According to HSE, Ba2AuO2I(11-20) in R-3m (8.7 Å film) has a calculated Eg (direct) of 3.290 eV.
According to r²SCAN, Sc2AuGa3(11-20) in P3m1 (4.3 Å film) (remark: doubtful) has a D(E) averaged from about 0.2 eV below to about 0.2 eV above EF of 0.751 states/eV per atom.
At the B3LYP level, MgCd2Te3 in P3m1 shows a calculated widest gap in the density of states around EF of 1.957 eV and a calculated energy gap between occupied and unoccupied states of 1.957 eV.
According to GGA-PBEsol, CaPtGa(11-20) in P-6m2 (10.7 Å film) has a work function Φ of 3.67 eV.
At the r²SCAN+D3(BJ)-ATM level, Ti3Mo5(010) in C2/m (4.5 Å film) shows an E_surf of 2.84 J/m^2.
According to optPBE-vdW, BaPtTeO6 in P312 (remark: doubtful: it includes the strain energy of another functional's geometry) has an E_form of -1.56 eV per atom.
According to MACE-MPA-0 (machine-learned potential), a substitutional Na impurity at the Hg site (Na_Hg) in CuHg2GaSe4 in I-42m (1 in 8) has a substitution energy E_sub of -1.47 eV.
According to GGA-PBEsol, the (100) surface of SrZn2AlSi in I4mm (4.2 Å film) has an E_surf of 1.00 J/m^2.
According to HSE, Na3SmBr6 in R-3 has a magnetic moment per atom of 0.50 Bohr magnetons per atom.
According to HSE, a substitutional Ca impurity at the La site (Ca_La) (next to 4 Fe and 10 Sn) in La3Fe2Sn7 in P2/m (1 in 6) (remark: doubtful: it includes the strain energy of another functional's geometry) has a substitution energy E_sub of 1.00 eV.
According to HSE, MoRu2Co(11-20) in P-6m2 (5.4 Å film) has a magnetic moment per atom of 0.99 Bohr magnetons per atom.
At the HSE06@PBE level, a nanosheet of δ-gallium selenide in P6_3mc (1 layer) shows a calculated Eg (direct) of 3.005 eV. As measured, GaSe (P63mc) has a band gap of 3.5 eV (film, 1 layer, 77 K, scanning tunnelling spectroscopy).
According to GGA-PBEsol, Co3NiCu3(100) in I4mm (3.7 Å film) has a D(E) averaged from about 0.2 eV below to about 0.2 eV above EF of 1.140 states/eV per atom, a spin polarisation near the Fermi level of -71.29 % and a maximum local spin moment of 1.906 μ_B.
According to optB88-vdW, TaSn2 in I4/mcm has a D(E) averaged from about 0.2 eV below to about 0.2 eV above EF of 0.591 states/eV per atom.
At the GGA-PBEsol level, Hf2Nb2C3(001) in C2/m (10.7 Å film) shows a D(E) averaged from about 0.2 eV below to about 0.2 eV above EF of 0.590 states/eV per atom.
According to rev-vdW-DF2, a sheet of Ge2SeTe in Pmc21 (2 layers) (remark: doubtful: the cells may differ in a second way, such as a distortion that only some of them made, so their differences needn't come from the stated change) has a calculated bandgap of 0.51 eV.
According to PBEsol+D3, a neutral As monovacancy (V_As) in aluminum arsenide (54-atom cell, As-rich) (remark: doubtful: it includes the strain energy of another functional's geometry) has a defect formation energy of 3.98 eV.
At the HSE level, a neutral Mg antisite on the Ti site (Mg_Ti) in MgTi2C in R-3m (28-atom cell) shows a D(E) averaged from about 0.4 eV below to about 0.4 eV above EF of 0.375 states/eV per atom.
At the GGA-PBEsol level, V3Ru2Fe2 in R-3m shows a C13 of 127.3 GPa, a C33 of 311.8 GPa, a C44 of 75.24 GPa, a maximum local spin moment of 1.589 μ_B, a Poisson's ratio (Hill) of 0.312 and a longitudinal acoustic velocity (polycrystalline average) of 6.041 km s⁻¹.
At the TASK level, ScAsSe(001) in Pnma (18.1 Å film) shows an EA of 4.23 eV.
According to r²SCAN, As substituting for Al in PdAl in P213 (1 in 16) (remark: doubtful) has a substitution energy E_sub of 1.29 eV.
At the DFT-LDA level, HfSeTe(001) in F-43m (10.9 Å film) shows an EA of 5.34 eV.
At the optB88-vdW level, Y7Pt2Se2(010) in Imm2 (15.1 Å film) shows a work function Φ of 3.75 eV.
At the HSE level, a substitutional Zn impurity at the Ir site (Zn_Ir) (next to 1 Cr and 11 Ir) in CrIr8 in I4/mmm (1 in 24) shows a D(E) averaged from about 0.4 eV below to about 0.4 eV above EF of 0.682 states/eV per atom.
At the r²SCAN level, the (010) surface of SnBiSe3 in P21/m (6.0 Å film) shows an average nearest-neighbor distance ⟨dNN⟩ of 2.666 angstrom, a vertical distance between the film's topmost and bottommost nuclei of 4.560 angstrom and a minimum nearest-neighbour distance of 2.637 angstrom.
At the r²SCAN level, the (0001) surface of Mg3Zr4 in P63/m (12.4 Å film) shows a D(E) averaged from about 0.2 eV below to about 0.2 eV above EF of 0.993 states/eV per atom.
At the HISS level, the (110) surface of Pt3Cu in P4/mmm (9.7 Å film) shows a calculated bandgap of 0.00 eV.
According to optB88-vdW, a neutral Ge monovacancy (V_Ge) (site 4 of 4) in SnGe4 in C2/m (30-atom cell) has a D(E) averaged from about 0.4 eV below to about 0.4 eV above EF of 0.240 states/eV per atom.
At the PET-OMat-S (machine-learned potential) level, Ta4RhCo in P4/mcc shows a V/N of 16.4 A^3/atom.
At the r²SCAN+rVV10 level, Ti4FeRh(101) in P4/mmm (5.7 Å film) shows a work function Φ of 3.29 eV.
At the HISS level, a substitutional Si impurity at the Sn site (Si_Sn) in Mg3CdSn2O8 in C2/m (1 in 4) shows a calculated widest gap in the density of states around EF of 4.136 eV and a calculated energy gap between occupied and unoccupied states of 4.136 eV.
At the PBEsol+SOC level, a (0001) surface slab of MoRu2 (about 13 Å thick, with Ni for the outermost Ru) shows a work function Φ of 4.35 eV.